Computed values

With PBEsol, we obtain for GaAl₄As₃N₂ (space group R3m) a computed bandgap of 0.00 eV. With HSE06, we obtain for In₄SiGeS₂Te₄ (space group Amm2) a computed bandgap of 0.00 eV. Calculations on MgCdZn₃Se₅ (space group R3m) (on the lattice of MgCdZn3S5) with DSH yield a computed bandgap of 3.02 eV. Calculations on Sr₂AlNbO₆ (space group Fm3̄m) with SOGGA yield a computed bandgap of 3.03 eV. With HSE06, we obtain for InGa₅Bi₆ (space group P3m1) a computed bandgap of 0.00 eV. With TM, we obtain for BaSrAuAs (space group F4̄3m) (on the lattice of BaSrAuSb) a computed bandgap of 0.59 eV. Calculations on Li₂HgSnSeTe₃ (space group Cm) (+2.4% uniaxial strain along [010]) with GW (G0W0@r²SCAN) yield a computed bandgap of 1.38 eV. Calculations on PdF3 (space group R-3c) (+1.8% shear strain between [1-100] and [11-20]) with HSE06 yield a computed bandgap of 0.00 eV. With PBEsol, we obtain for Cd₃S₂Se (space group Immm) a computed bandgap of 0.00 eV. Calculations on In₂Al₃P₅ (space group R3m) with WC yield a computed bandgap of 1.20 eV. Calculations on BaFeRhP₂ (space group I4̄m2) (-0.5% uniaxial strain along [001]) with r²SCAN+rVV10 yield a computed bandgap of 0.00 eV. Calculations on Ba₂AlTaO₆ (space group Fm3̄m) (at 5 GPa) with rSCAN yield a computed bandgap of 4.13 eV. Calculations on RbBe₂BO₃F₂ (space group R32) with r²SCAN+D3(BJ) yield a computed bandgap of 6.89 eV. In the lab, it shows an optical gap of 8.18 eV (UV absorption edge). Calculations on CdAl₂SnO₆ (space group P3̄m1) with LDA yield a computed bandgap of 0.00 eV. Calculations on Sc₃O (space group P6₃/mcm) with HSE06 yield a computed bandgap of 0.00 eV. Calculations on InGa₃P₃As (space group Amm2) (+0.5% uniaxial strain along [001]) with PBEsol yield a computed bandgap of 0.82 eV. With rSCAN, we obtain for Mg2TiCd (space group P4/mmm) (remark: not the ground state) a computed bandgap of 0.00 eV. With DD-r²SCANH, we obtain for wolframite InTaO₄ (space group P2/c) a computed bandgap of 6.20 eV. With HSE06, we obtain for HfPtSi (space group F4̄3m) a computed bandgap of 1.83 eV. With HSE06, we obtain for BaC₂ (space group C2/c) (on the lattice of SrC2) a computed bandgap of 2.36 eV. Calculations on Sr₂CaPd₃Si₆ (space group C2/m) with HSE06 yield a computed bandgap of 0.00 eV. With PBEsol+DMFT, we obtain for MgRh₂In (space group Fm3̄m) (on the lattice of MgNi2In) a computed bandgap of 0.00 eV. Calculations on Sc₂InY₃N₆ (space group P3̄m1) with r²SCANh yield a computed bandgap of 1.48 eV. Calculations on hexagonal LiO (space group P63/mmc) (+0.8% biaxial strain in the (0001) plane) with HSE06 yield a computed bandgap of 4.28 eV. Experimentally, unstrained LiO (P63/mmc) has an optical gap of 3.0 eV (powder, 295 K, UV/Vis diffuse reflectance).